tetragonal Mn2CoAuSb2 (space group P-4m2, #115) was studied in r²SCAN, where its mean atomic volume equals 19.0 Å³/atom. Within MACE-MPA-0 (machine-learned potential), rhombohedral BiGa2FeO6 (space group R3, #146) (remark: not the ground state) is found to have a mean atomic volume of 11.6 Å³/atom. Within r²SCAN, tetragonal K2CaBr4 (space group I4/mmm, #139) is found to have a mean atomic volume of 37.7 Å³/atom. Within GGA-PBEsol, tetragonal URh2Si2 (space group I4/mmm, #139) (ε_biax = +1.2% in the (110) plane) is found to have a mean atomic volume of 16.0 Å³/atom. In the lab, unstrained URh2Si2 (I4/mmm) shows a volume of 15.94 Å³/atom (diffraction). monoclinic CoB2O4 (space group C2/c, #15) (FM configuration) was studied in PBEsol+U, where its mean atomic volume equals 7.6 Å³/atom. Within PET-OMat-S (machine-learned potential), YbScRh2Te2 (space group P-4m2) (+1% biaxial strain in the (001) plane) is found to have a mean atomic volume of 22.0 Å³/atom. Within PET-OMat-S (machine-learned potential), trigonal InGa2Sb3As6 (space group P3m1, #156) is found to have a mean atomic volume of 30.4 Å³/atom. Within MACE-MPA-0+D3(BJ) (machine-learned potential), MgTiO3 (space group P4mm) is found to have a mean atomic volume of 12.6 Å³/atom. In the lab, MgTiO3 (R-3) shows a volume of 10.26 Å³/atom (diffraction). Within GGA-PBEsol, rhombohedral Pb4SrTe5 (space group R-3m, #166) (ε_biax = -1.6% in the (0001) plane) is found to have a mean atomic volume of 33.6 Å³/atom. monoclinic Fe2Co2Pt5Au3 (space group Cm, #8) was studied in r²SCAN, where its mean atomic volume equals 14.9 Å³/atom. Within PET-OMat-S (machine-learned potential), trigonal BaSi2 (ε_biax = +0.75% in the (11-20) plane) is found to have a mean atomic volume of 26.0 Å³/atom. As measured, unstrained BaSi2 (P-3m1) has a volume of 25.20 Å³/atom (diffraction). cubic TiS2 (space group Fd-3m) was studied in r2SCAN-L, where its mean atomic volume equals 19.5 Å³/atom. As measured, TiS2 (C2/m) has a volume of 39.12 Å³/atom (diffraction).